Pt4GeSi3 in P21 / PET-OMat-S (machine-learned potential) / shear modulus (Hill average) 55.68 GPa / Young's modulus (Hill average) 149.1 GPa / Poisson's ratio (Hill average) 0.339 / longitudinal speed of sound in a polycrystal 4.297 km/s / transverse speed of sound in a polycrystal 2.123 km/s / elastic Debye temperature 283.1 K
Ge4SeSTe2 in P2/m / DFT-PBEsol / shear modulus (Hill average) 46.66 GPa / Young's modulus (Hill average) 111.8 GPa / Poisson's ratio (Hill average) 0.199 / longitudinal speed of sound in a polycrystal 4.563 km/s / transverse speed of sound in a polycrystal 2.799 km/s / elastic Debye temperature 324.0 K
cubic AlSb / PET-OMat-S (machine-learned potential) / shear modulus (Hill average) 28.23 GPa / Young's modulus (Hill average) 71.11 GPa / elastic constant C11 75.04 GPa / elastic constant C12 36.37 GPa / elastic constant C44 36.38 GPa / Poisson's ratio (Hill average) 0.259 [lab value: shear modulus = 32.5 GPa (isotropic average), Young's modulus = 83 GPa (polycrystal, 298 K), C11 = 89.39 GPa (sphalerite, 300 K, ultrasonic wave propagation), C12 = 44.27 GPa (single crystal, 300 K), C44 = 41.55 GPa (sphalerite, 300 K, ultrasonic wave propagation), Poisson's ratio = 0.26 (polycrystal, 298 K)]
ZnTe in P6_422 / DFT-PBEsol / shear modulus (Hill average) 29.35 GPa / Young's modulus (Hill average) 74.93 GPa / energy relative to the wurtzite structure 121.4 meV/atom / Poisson's ratio (Hill average) 0.277 / longitudinal speed of sound in a polycrystal 3.862 km/s / transverse speed of sound in a polycrystal 2.146 km/s [lab value: ZnTe (F-43m): shear modulus = 23.4 GPa, Poisson's ratio = 0.3 (isotropic average of measured elastic constants), longitudinal speed of sound = 3.8 km/s (298 K); ZnTe (zincblende, F-43m): Young's modulus = 64 GPa (isotropic polycrystal average)]
Ti3Ga in I4/mmm / PET-OMat-S (machine-learned potential) / shear modulus (Hill average) 53.81 GPa / Young's modulus (Hill average) 139.2 GPa / energy relative to the P63/mmc structure 6.96 meV/atom / Poisson's ratio (Hill average) 0.294 / longitudinal speed of sound in a polycrystal 5.847 km/s / transverse speed of sound in a polycrystal 3.159 km/s
zinc-blende ZrC in F-43m / DFT-PBEsol / shear modulus (Hill average) 34.93 GPa / Young's modulus (Hill average) 97.41 GPa / elastic constant C11 180.1 GPa / elastic constant C12 140.6 GPa / elastic constant C44 51.10 GPa [lab value: ZrC (B1, Fm-3m): shear modulus = 178 GPa (300 K), Young's modulus = 400 GPa]
ordered W0.75Mo0.25B2 in P3m1 / MACE-MPA-0 (machine-learned potential) / shear modulus (Hill average) 193.7 GPa / Young's modulus (Hill average) 486.6 GPa / elastic constant C11 614.0 GPa / elastic constant C12 159.7 GPa / elastic constant C13 211.8 GPa / elastic constant C33 602.1 GPa
CsCdF2I in Pmmm / PET-MAD-S 1.6 (machine-learned potential) / shear modulus (Hill average) 14.05 GPa / Young's modulus (Hill average) 37.31 GPa / Poisson's ratio (Hill average) 0.328 / longitudinal speed of sound in a polycrystal 3.271 km/s / transverse speed of sound in a polycrystal 1.655 km/s / elastic Debye temperature 185.1 K